{"formula": "Hf3TiPt6", "sg": "Amm2", "xc": "r²SCAN", "V/N [Å³ per atom]": 17.1}
{"formula": "AuSc2Tl", "sg": "No. 123", "xc": "r2SCAN+SOC", "V/N [Å³ per atom]": 21.0}
{"formula": "IrSb2", "sg": "No. 225", "xc": "HSE", "calculated band gap [eV]": 0.00, "measured": "IrSb2 (P21/c): band gap = 0.98 eV (polycrystal, from high-temperature transport measurements)"}
{"formula": "AlNbO6Pb2", "sg": "No. 225", "case": "uniaxial [110] strain of +2.4%", "xc": "HSE", "remark": "doubtful", "effective mass of electrons [m_e]": 0.30}
{"formula": "eta2-AlCu", "case": "biaxially strained by +2.25% in the (001) plane", "xc": "DFT-LDA", "N(E) within ~0.2 eV of EF [states/eV per atom]": 0.215}
{"formula": "FeMn5Pt6", "sg": "No. 12", "xc": "MACE-MPA-0 (machine-learned potential)", "compression modulus [GPa]": 160}
{"formula": "Al8NbNi2", "sg": "No. 71", "case": "biaxially strained by +1.5% in the (100) plane", "xc": "PET-OMAD-S (machine-learned potential)", "strain energy per atom [meV atom⁻¹]": 3.585, "average in-plane normal stress (+ tensile, − compressive) [GPa]": 2.550}
{"formula": "BaPbSn2O6", "sg": "Amm2", "case": "+0.5% biaxial strain in the (001) plane", "xc": "r²SCAN", "effective mass of electrons [m_e]": 0.29}
{"formula": "F6Na2Pt", "sg": "No. 164", "xc": "PET-MAD-S 1.6 (machine-learned potential)", "V/N [Å³ per atom]": 12.4}
{"formula": "Ag4ScSn", "sg": "No. 216", "xc": "WC", "N(E) within ~0.2 eV of EF [states/eV per atom]": 0.672}
{"formula": "CdCu2GeS4", "sg": "No. 5", "xc": "HSE", "energy relative to the ordered I-42m structure [meV atom⁻¹]": 13.94}
{"formula": "BaCdZn2", "sg": "No. 160", "xc": "DFT-LDA", "calculated band gap [eV]": 0.00}
{"formula": "As6Cu4N12O", "sg": "No. 217", "case": "under an applied pressure of 12 GPa", "xc": "PET-OMat-S (machine-learned potential)", "V/N [Å³ per atom]": 12.1}
{"formula": "ilmenite-type AgO3Sb", "xc": "r²SCAN", "remark": "doubtful", "harmonic mean of the directional hole effective masses [m_e]": 1.944}
{"formula": "Ag4Cu4Ir", "sg": "No. 139", "xc": "HSE", "formation energy from the elements [eV/atom]": 0.21}
{"formula": "AlGa6PSb6", "sg": "No. 44", "xc": "r2SCAN+rVV10", "calculated band gap [eV]": 0.69}
{"formula": "K2NaO4Sb", "sg": "No. 82", "xc": "HSE", "remark": "doubtful: it relaxed to a cell whose proportions differ from the given one's by over 8%", "effective mass of electrons [m_e]": 0.49}
{"formula": "AuIn5Y3", "sg": "No. 189", "xc": "MACE-MPA-0 (machine-learned potential)", "compression modulus [GPa]": 58}
{"formula": "γ′-AlNi3", "sg": "No. 221", "case": "biaxially strained by +1% in the (001) plane", "xc": "AM05", "calculated band gap [eV]": 0.00, "measured": "unstrained AlNi3 (Cu3Au type, Pm-3m): band gap = 0 eV (a metal, no gap)"}
{"formula": "Ag5Al4", "sg": "Immm", "xc": "vdW-DF-cx", "calculated band gap [eV]": 0.00}
{"formula": "ScAl4N5", "sg": "Immm", "case": "-3.6% biaxial strain in the (001) plane, other dimensions held", "xc": "HSE", "calculated direct band gap [eV]": 2.932, "median optical excitation energy [eV]": 10.65, "measured": "Sc0.20Al0.80N (wurtzite, P63mc): band gap = 5.4 eV (film, optical absorption)"}
{"formula": "W2ZrPd4Ge2Si2", "sg": "Immm", "xc": "PET-OMat-S (machine-learned potential)", "V/N [Å³ per atom]": 15.7}
{"formula": "H4NiSr2", "sg": "No. 139", "xc": "GGA-PBEsol", "calculated band gap [eV]": 0.40}
{"formula": "CdO6SnZn3", "sg": "No. 160", "xc": "BEEF-vdW", "V/N [Å³ per atom]": 13.4}
{"formula": "MgPb2S4Zn", "sg": "No. 25", "xc": "r²SCAN", "formation energy from the elements [eV/atom]": -0.85}
{"formula": "Mo3Ru4Zn", "sg": "No. 166", "xc": "PET-OMat-S (machine-learned potential)", "formation energy from the elements [eV/atom]": 0.11}
{"formula": "W", "sg": "Fd-3m", "case": "+1.5% biaxial strain in the (001) plane", "xc": "WC", "N(E) within ~0.2 eV of EF [states/eV per atom]": 1.319}
{"formula": "Cu3Se2", "sg": "No. 155", "case": "biaxially strained by +1.2% in the (0001) plane", "xc": "PET-OMAD-S (machine-learned potential)", "V/N [Å³ per atom]": 16.3, "measured": "unstrained Cu3Se2 (P-421m): volume = 17.54 Å³/atom (diffraction)"}
{"formula": "Pb4GeSTe4", "sg": "I4mm", "xc": "r²SCAN", "formation energy from the elements [eV/atom]": -0.39}
{"formula": "Se3SrZr", "sg": "No. 62", "case": "uniaxial [001] strain of -0.5%", "xc": "r²SCAN", "V/N [Å³ per atom]": 26.2}
{"formula": "Co5Ga6", "sg": "No. 71", "case": "under uniaxial strain of +2% in the [100] direction, other dimensions fixed", "xc": "r²SCAN", "calculated band gap [eV]": 0.00}
{"formula": "Bi2WO6", "sg": "Aea2", "case": "-3% biaxial strain in the (001) plane", "xc": "GGA-PBEsol", "remark": "doubtful", "effective mass of electrons [m_e]": 1.52}